Calculated properties

Rh8Al7Sb [Cmmm], middle dopant pair by r²SCAN → DOS within ~0.4 eV of EF 0.317 states/eV per atom, defect–defect interaction energy (negative if attractive) -0.615 eV
Mg4RhAu2Ag [R-3m], tin at the magnesium position (SnMg) (next to 3 Ag, 4 Au, 6 Mg and 1 Rh), 1/16 substitution by rev-vdW-DF2 → DOS within ~0.4 eV of EF 0.303 states/eV per atom
Zr2PtNiGe4 [Pm], neutral platinum on the nickel site (PtNi), 32-site supercell by r²SCAN → DOS within ~0.4 eV of EF 0.416 states/eV per atom
B1 zirconium nitride, cerium at the zirconium position (CeZr), 1/16 substitution by optB88-vdW → DOS within ~0.4 eV of EF 0.364 states/eV per atom
ordered HfSe1.4Te0.6 [P3m1], neutral tellurium monovacancy (VTe) (site 3 of 3), 45-site supercell by LDA → DOS within ~0.4 eV of EF 0.312 states/eV per atom
Nb5W [Cmmm], neutral niobium monovacancy (VNb) (next to 8 Nb), 24-site supercell by r²SCAN → DOS within ~0.4 eV of EF 1.136 states/eV per atom
La2RuIrP2O2 [P-4m2], neutral N interstitial, 32-atom cell by r²SCAN → DOS within ~0.4 eV of EF 0.129 states/eV per atom
La2Pt2SbP [P3m1], neutral Sb vacancy, 24-atom cell by optB88-vdW → DOS within ~0.4 eV of EF 0.482 states/eV per atom
Sc2AgGa [P4/mmm], Sn substituting for Ga, 1 in 8 by r²SCAN → DOS within ~0.4 eV of EF 0.674 states/eV per atom
MgY3N [Pm-3m], neutral O interstitial, 40-atom cell by HSE03 → DOS within ~0.4 eV of EF 0.656 states/eV per atom
V2MoO6 [P42/mnm] by r²SCAN → DOS within ~0.4 eV of EF 0.629 states/eV per atom
La8SnSb3Te4 [R-3m], neutral interstitial boron atom (B(i)), 32-site supercell by r2SCAN+SOC → DOS within ~0.4 eV of EF 0.389 states/eV per atom
TiTaAl4 [I-4m2], tin at the aluminum position (SnAl) (next to 8 Al and 4 Ti), 1/16 substitution by HSE12s → DOS within ~0.4 eV of EF 0.408 states/eV per atom
Ta2AlC MAX phase [P63/mmc], hafnium at the tantalum position (HfTa), 1/16 substitution by optB86b-vdW → DOS within ~0.4 eV of EF 0.311 states/eV per atom
Sc2ZrAl6 [P6/mmm], neutral zirconium monovacancy (VZr), 54-site supercell by HISS → DOS within ~0.4 eV of EF 0.286 states/eV per atom
AgCu8In3 [Cm], neutral copper monovacancy (VCu) (site 2 of 4), 36-site supercell by HSE → DOS within ~0.4 eV of EF 0.316 states/eV per atom
Pd5HgSe [P4/mmm], neutral palladium self-interstitial (Pd(i)), 28-site supercell by GGA-PBEsol → DOS within ~0.4 eV of EF 0.479 states/eV per atom
RuRh3Al4 [Pmmm] by HSE → DOS within ~0.4 eV of EF 0.135 states/eV per atom
LaNi4Si [Cmmm] by r2SCAN+rVV10+SOC → DOS within ~0.4 eV of EF 0.590 states/eV per atom
rock-salt titanium carbide [Fm-3m], rhenium at the titanium position (ReTi), x_Re = 6.25% by GGA-PBEsol → DOS within ~0.4 eV of EF 0.266 states/eV per atom
CsCl-type iron monoaluminide by HISS (remark: doubtful: the cell isn't fully relaxed) → DOS within ~0.4 eV of EF 0.594 states/eV per atom, spin polarization ratio near the Fermi energy -80.59 %, maximum atom-resolved spin moment 3.049 Bohr magnetons [measured: ordered moment 0 μB (for Fe)]
Nb4VC5 [C2/m], sulfur at the carbon position (S(C)) (next to 4 Nb and 2 V), 1/15 substitution by vdW-DF3-opt2 → DOS within ~0.4 eV of EF 0.423 states/eV per atom
TaS2 (tantalum disulfide) [R-3m], molybdenum at the tantalum position (MoTa), 1/8 substitution by HSE06+D3(BJ) → DOS within ~0.4 eV of EF 0.381 states/eV per atom
211 MAX phase Nb2AlC, tin at the aluminum position (SnAl), x_Sn = 12.5% by GGA-PBEsol → DOS within ~0.4 eV of EF 0.364 states/eV per atom